Computed values

Formula  Symmetry  Method  Volume [Å3/atom]  experimental value
CoGeF6  R-3, No. 148  r2SCAN+U  11.9  -
Ba2ZnP2  Ibam, No. 72  r2SCAN+rVV10  28.2  -
NH4GaF4  I4/mcm, No. 140  r2SCAN+rVV10  8.6  -
AlB2-type MgB2  P6/mmm  r2SCAN  9.6  volume = 9.68 Å³/atom (diffraction)
γ-CaSO4  P6_422, No. 181  r2SCAN  14.8  volume = 14.72 Å³/atom (diffraction)
Mn2(PO4)F  C2/c  r2SCAN+U  12.0  volume = 11.92 Å³/atom (diffraction)
MgAlBO4  Pnma  r2SCAN  8.7  volume = 8.66 Å³/atom (diffraction)
TlNdTe2  R-3m  r2SCAN+rVV10  35.9  -